DFT results

According to r2SCAN, Cd1 I4 Li2 [P-42m, #111] has a static relative permittivity of 5.6.

According to LDA, Ca1 Sb1 Sr1 [I4/mmm, #139] has a computed energy gap of 0.00 eV.

At the OFR2 level, Cd6 S5 Se1 [P3m1, #156] shows a direction-averaged hole mass m_h (harmonic mean) of 0.393 m0.

According to r2SCAN, Ba5 S3 Se1 Te1 [Cm, #8] has a frequency of the lowest Γ-point optical mode (negative values denote imaginary frequencies) of 54.69 1/cm, an average ε_∞ of 4.678 and a zero-frequency electronic refractive index (directional average) of 2.163.

According to PBEsol on HSE06 bands + SOC, chalcopyrite ZnSnN2 has a hole drift mobility μ_p (⊥ c, T = 300 K) of 65.60 cm²/(V s), a hole mobility μ_h along [001] at 300 K of 64.75 cm²/(V s), a longitudinal hole mobility μ_h (along the stress, T = 300 K) of 64.75 cm²/(V s) and an average hole mobility perpendicular to the stress at 300 K of 65.60 cm²/(V s).

According to PET-OMAD-S (machine-learned potential), SrBe2N2 [I4/mcm] has an average volume per atom of 11.6 A^3/atom. Experiment gives it a volume of 11.93 Å³/atom (diffraction).

At the MACE-MPA-0 (machine-learned potential) level, Cr5 Ga2 Hf1 [P-4m2, #115] shows a K_0 of 159 GPa.

At the HSE06 level, Ni1 Pt5 [P4/mmm, #123] (remark: doubtful; without LO-TO splitting) shows a top zone-centre optical mode of 235 1/cm.

At the HSE12s level, Al1 Ga1 Ru3 W1 [I4/mmm, #139] shows a computed energy gap of 0.00 eV.

At the PBEsol level, Mg2 S3 Se1 Zn2 [P3m1, #156] (remark: without LO-TO splitting) shows a top zone-centre optical mode of 382 1/cm.

At the Stillinger-Weber (force field) level, ordered ZnS0.6Te0.4 [R3m, #160] shows a second-order elastic constant C44 of 25.99 GPa, a ν_H of 0.346, a polycrystalline longitudinal sound velocity of 5.612 km s⁻¹, a polycrystalline transverse sound velocity of 2.725 km s⁻¹ and a θ_D from the mean sound velocity of 319.1 K.

According to PBEsol, K5AuBr4 [C2/m] has an average volume per atom of 35.4 A^3/atom.

At the DD-r²SCANH level, Al2 Ga2 N5 Sc1 [R3m, #160] shows a computed direct band gap of 4.330 eV.

At the LDA level, AuAlS2 [R-3m] shows a formation energy from the elements of -0.82 eV atom⁻¹.

At the PBEsol level, Cu1 In1 Sn1 [P63mc, #186] shows a ρλ along the c-axis of 9.436 10⁻¹⁶ Ω m².

According to r2SCAN, Ag6 Ir1 Sc1 [Fm-3m, #225] (at the lattice parameters of ScIrRh6) has a computed energy gap of 0.00 eV.

According to PET-OMat-S (machine-learned potential), ordered Pt3Si0.5Ge1.5 [C2/m, #12] has a K_0 of 172 GPa.

According to mBEEF, GeAs [I4mm] has a mean density of states in a window of roughly ±0.4 eV centred on E_F of 0.264 states/eV per atom.

According to PBEsol, L10 NiPd has a K_0 of 209 GPa.

At the WC level, Ba2RhTaO6 [Fm-3m] (remark: doubtful: it includes the strain energy of another functional's geometry) shows a formation energy from the elements of -2.54 eV atom⁻¹.

According to rVV10, Al2 Ga2 S1 Te5 [Cm, #8] has a formation energy from the elements of -0.39 eV atom⁻¹.

At the r²SCAN+rVV10 level, Al1 O2 Pd1 [R-3m, #166] shows a mean density of states in a window of roughly ±0.2 eV centred on E_F of 0.108 states/eV per atom, an orientationally averaged unscreened plasma frequency of 4.086 eV, an ω_p (basal plane) of 4.947 eV, a c-axis unscreened plasma energy of 1.073 eV, a direction-averaged ρλ of 23.07 10⁻¹⁶ Ω m² and a basal-plane ρλ of 15.74 10⁻¹⁶ Ω m².

According to HSE06, Ca1 Ga1 N3 Sr2 [P4/mmm, #123] (+1.8% [110]/[001] shear strain) has a computed energy gap of 0.39 eV.

At the PBEsol level, C1 N3 Nb1 W3 [P-6m2, #187] shows an average volume per atom of 10.2 A^3/atom.

According to PBEsol, Cd2 Mg1 Te4 Zn1 [Amm2, #38] has an effective mass of electrons of 0.09 m0.

At the HSE12 level, BaMg4La [F-43m] shows an average volume per atom of 31.1 A^3/atom.

According to TM, Hf1 S2 Sn1 Te2 [P3m1, #156] has a mean density of states in a window of roughly ±0.2 eV centred on E_F of 0.519 states/eV per atom.

At the r2SCAN level, Al1 Ga1 N1 P1 [Pmc21, #26] (at 9 GPa) shows a computed energy gap of 0.64 eV.

At the PBEsol level, BaPtAs2O8 [C2/m] (remark: doubtful) shows an effective mass of electrons of 1.37 m0.

At the PBEsol level, zinc-blende ZnSe [F-43m, #216] (+1.12% [110]/[001] shear strain) shows an energy relative to the unstrained structure of 0.356 meV/atom and a shearing stress of 0.444 GPa.

According to PET-OMAD-S (machine-learned potential), cubic BaF2 has an average volume per atom of 19.5 A^3/atom. In the lab, it shows a volume of 19.86 Å³/atom (diffraction).

At the HSE06 level, Cu1 Mg1 Zn2 [P4/mmm, #123] (remark: doubtful: it includes the strain energy of another functional's geometry) shows a formation energy from the elements of -0.07 eV atom⁻¹.